Simulation summary

| compound | space group | system | theory | remark | result | expt. |
|---|---|---|---|---|---|---|
| ordered In₀.₅Ga₀.₁₂₅Al₀.₃₇₅P | P1, no. 1 | - | r2SCAN+rVV10 | - | modulus of rigidity (G) 42 GPa; elastic modulus 106 GPa | - |
| NiP₄W₂(0001) | R3̄m, no. 166 | - | RPBE | - | ΔE_H (RPBE) -0.63 eV | - |
| ZnB2O4 | I-4 | - | r2SCAN+rVV10 | - | magnetization M 0.00 Bohr magnetons per atom | - |
| F₇GaPb | Imma, no. 74 | - | r²SCAN | - | modulus of rigidity (G) 18 GPa; elastic modulus 45 GPa | - |
| STa₂ | Pbcm, no. 57 | - | r²SCAN | - | mean atomic volume 17.6 Å³/atom | volume = 17.35 Å³/atom (diffraction) |
| PSeSi | P2₁/c, no. 14 | - | r2SCAN+rVV10 | - | mean atomic volume 23.5 Å³/atom | - |
| Al₂CaFLaO₅ | Pmma, no. 51 | - | HSE | - | computed band gap 5.67 eV | - |
| LiCa2Mg12Ni4AlO20 | P-1 | - | r2SCAN+U+rVV10 | - | minimum energy separation to the next conduction band for states near the CBM 0.01 eV; electron effective mass in the lightest direction 2.05 m₀; largest principal value of the conduction-band effective mass tensor 25.2 m₀; absolute CBM offset between spin channels 0.00 eV; energy separation to the next conduction band at the CBM 0.04 eV; smallest energy separation to the next band among states near the valence band maximum 0.00 eV | - |
| Ir₃LaNi₂(112̄0) | P6/mmm, no. 191 | non-spin-polarized | GGA-PBEsol | - | vacuum work function 4.28 eV | - |
| silicon monoselenide | P2₁/c, no. 14 | - | r2SCAN+rVV10 | - | mean atomic volume 24.5 Å³/atom | - |
| Hg₅In₂Te₈ | I4̄m2, no. 119 | - | r2SCAN+rVV10 | - | mass density 7.19 g cm⁻³; decomposition energy ΔEd (compound minus competing phases) -4 meV/atom; cohesive energy (E_coh) 2.20 eV atom⁻¹ | Hg5In2Te8 (cubic, sphalerite type, F-43m): density = 7.4069 g/cm³ (calculated from lattice parameter) |
| AuDyS₂ | R3̄m, no. 166 | - | HSE | 4f moments left out | magnetization M 0.00 Bohr magnetons per atom | - |
| YAuS2 | R-3m | (01-12) surface | r2SCAN+rVV10 | - | specific surface energy 0.54 J/m2 | - |
| GaTe₂Y₃(131) | C2/m, no. 12 | - | RPBE | on (131), next to Ga and Y | RPBE energy barrier for N₂ dissociation from the molecularly adsorbed state 1.12 eV | - |
| CdGa2Al2SiSb6 | I-42d | - | r2SCAN+rVV10 | - | mean atomic volume 29.1 Å³/atom | - |
| CdGa₄O₁₂Sc₂Ti | P1̄, no. 2 | - | r²SCAN | - | total (electronic + ionic) dielectric constant 13.9 | - |
| FeB-type lanthanum monosilicide | - | - | r2SCAN+rVV10 | - | K0 72 GPa | - |
| lithium gallium oxide | P3̄m1, no. 164 | - | r2SCAN+rVV10 | - | mass density 4.50 g cm⁻³; decomposition energy ΔEd (compound minus competing phases) 189 meV/atom; cohesive energy (E_coh) 4.65 eV atom⁻¹ | LiGaO2 (orthorhombic, point group mm2, Pna21): density = 4.187 g/cm³ (single crystal) |
| Ti24S25 | C2 | - | r²SCAN | - | mass density 4.35 g cm⁻³; decomposition energy ΔEd (compound minus competing phases) 28 meV/atom; cohesive energy (E_coh) 5.43 eV atom⁻¹; electronic density of states at the Fermi level N(EF) 0.18 per eV per atom | - |
| NiPt₃W₂ | Cm, no. 8 | neutral Ni vacancy (V_Ni), in the nickel-rich limit | r²SCAN | - | E_f 1.76 eV | - |
| Ba₃Ir₄KO₂₄Sr₄Ta₄ | P4̄2m, no. 111 | neutral O vacancy (V_O) | r²SCAN | - | ΔM_tot per vacancy 1.11 Bohr magnetons | - |
| BeRu₃(0001) | P6₃/mmc, no. 194 | - | r²SCAN | - | specific surface energy 2.17 J/m2 | - |
| CoGa₅Sc(001) | P4/mmm, no. 123 | non-spin-polarized | r²SCAN | - | specific surface energy 1.25 J/m2 | - |
| Ca₃MgN₆Sb₂ | C2/m, no. 12 | - | r2SCAN+rVV10 | - | mean atomic volume 12.5 Å³/atom | - |
| Ba3GaN3 | P63/m | - | HSE | - | computed lowest direct bandgap 1.28 eV; computed Eg^SOC 1.17 eV | - |
| BPSi₂ | I4̄2d, no. 122 | - | the study of doping limits (r2SCAN, against HSE06's band edges) | - | n-type Fermi-level limit below EC -0.87 eV; p-type doping limit relative to the valence band maximum 0.12 eV | - |
| CdGeK₂Se₄ | I4̄2m, no. 121 | - | HSE | - | computed band gap 2.66 eV | - |
| Cu₄P₁₁Si | P4̄, no. 81 | - | r²SCAN | - | magnetization M 0.00 Bohr magnetons per atom | - |
| orthorhombic germanium(II) sulfide | - | - | rev-vdW-DF2 | - | computed band gap 0.37 eV | band gap = 1.65 eV |
| Ca₇Cu₁₆O₃₂Zn | P4̄, no. 81 | - | r2SCAN+U | - | mean atomic volume 10.8 Å³/atom | - |
| AuFe₂ | I4₁/amd, no. 141 | - | r²SCAN | - | mass density 12.12 g cm⁻³; decomposition energy ΔEd (compound minus competing phases) 89 meV/atom; cohesive energy (E_coh) 4.16 eV atom⁻¹; electronic density of states at the Fermi level N(EF) 0.55 per eV per atom | - |
| FeN₂Zr | R3̄m, no. 166 | - | r²SCAN | - | mass density 6.62 g cm⁻³; decomposition energy ΔEd (compound minus competing phases) 104 meV/atom; cohesive energy (E_coh) 5.98 eV atom⁻¹; electronic density of states at the Fermi level N(EF) 0.27 per eV per atom | - |